Calculated properties

| Formula | Space group | System | experiment | Theory | Remark | Result |
|---|---|---|---|---|---|---|
| β-tin nitride | - | [0001] axis strained uniaxially by -1.5% | - | GGA-PBE | - | avg. transverse strain εT 0.395 % |
| KLaHf2O6 | Pmm2 | - | - | SevenNet-l3i5 (machine-learned potential) | - | softest optical mode frequency at q = 0 (negative if unstable) 42.69 1/cm |
| LiAsF6 (lithium hexafluoroarsenate) | R-3 | keeping the LiPF6 lattice | - | GGA-PBE | - | CBM effective mass 1.25 m_0 |
| ordered HfSi0.5Ge0.5 | Pmmm | - | - | LAK | - | electronic DOS in a window of about ±0.2 eV centered on the Fermi energy 0.394 states/eV per atom |
| Ni4AgCuSn2 | P4/mmm | - | - | GGA-PBEsol | - | E_f -0.14 eV/atom |
| La3YTi4O12 | Im-3m | - | - | GGA-PBEsol | - | cell volume per atom 11.8 Å3/atom |
| Cu2SnS3 | Cc | -1.6% uniaxial strain along [010] | unstrained Cu2SnS3 (Cc): volume 20.06 Å³/atom (293 K, diffraction) | LDA | - | cell volume per atom 18.8 Å3/atom |
| KH3F4 | R-3c | [1-100] axis strained uniaxially by +4.5% | - | PBE+D4 | doubtful | directionally averaged hole effective mass (harmonic mean) 7.468 m_0 |
| ordered W0.5Mo0.5S1.5Se0.5 | P3m1 | - | - | GFN1-xTB (tight binding) | - | cell volume per atom 17.7 Å3/atom |
| trigonal tellurium | P3121 | - | - | PBE+D3 | - | softest optical mode frequency at q = 0 (negative if unstable) 78.63 1/cm |
| BaSrSnPbO6 | Pmm2 | - | - | SevenNet-0 (machine-learned potential) | - | E_f -1.95 eV/atom |
| ordered Cd0.375Mg0.625 | Pmm2 | - | - | GGA-PBEsol | - | crystallographic density Dx 4.474 g/cm³; average nearest-neighbor distance 3.021 angstrom; a-axis length 3.231 angstrom; lattice parameter b 9.743 angstrom; lattice parameter c 5.409 angstrom; average nearest-neighbor distance at the 12-coordinate Mg site 3.118 angstrom |
| GeAsSe | - | 2D sheet, biaxial in-plane strain ε = +3% | - | HSE06+D3(BJ) | - | ionization potential 6.25 eV |
| Ba3PbNb2O9 | P63/mmc | -1% biaxial strain in the (0001) plane | - | PET-OMAD-S (machine-learned potential) | - | cell volume per atom 16.3 Å3/atom |
| Si2GeN4 | P21/m | -1.2% biaxial strain in the (100) plane | - | GFN1-xTB (tight binding) | - | directionally averaged hole effective mass (harmonic mean) 2.025 m_0; total energy per atom referenced to zero strain 3.404 meV/atom; average in-plane stress (tensile positive) -3.879 GPa |
| Mg2ZnO3 | C2/m | -3% biaxial strain in (001), no Poisson relaxation | - | PBE0@PBE | - | calculated bandgap energy 5.75 eV |
| SnZr2CGe2 | I-4m2 | - | - | r²SCAN | - | cell volume per atom 23.7 Å3/atom |
| cubic RbCdF3 | Pm-3m | - | - | vdW-DF | without LO-TO splitting | maximum zone-center phonon frequency (no LO-TO splitting) 370 1/cm |
| perovskite potassium zinc fluoride | - | [001] axis strained uniaxially by +1% | - | GGA-PBEsol | - | CBM effective mass 0.44 m_0 |
| WC (tungsten carbide) | P63mc | - | WC (P-6m2): band gap 0 eV (a metal, no gap) | GGA-PBEsol | - | calculated bandgap energy 0.00 eV |
| ordered Ga0.5Al0.5N | Cm | biaxially strained by -1% in the (100) plane | - | GGA-PBEsol | - | distance from nitrogen to the furthest atom in its first coordination sphere 1.955 angstrom; perpendicular strain ε⊥ along the (100) normal 0.754 % |
| ordered AlP0.5Sb0.5 | R3m | at a pressure of 8 GPa | - | r²SCAN | - | cell volume per atom 22.5 Å3/atom |
| Na2SrSiS4 | P-42c | - | - | r²SCAN | - | cell volume per atom 25.9 Å3/atom |
| ZnMn2O4 (zinc manganite) | I41/amd | - | volume 10.80 Å³/atom (diffraction) | MACE-MPA-0 (machine-learned potential) | - | cell volume per atom 11.5 Å3/atom |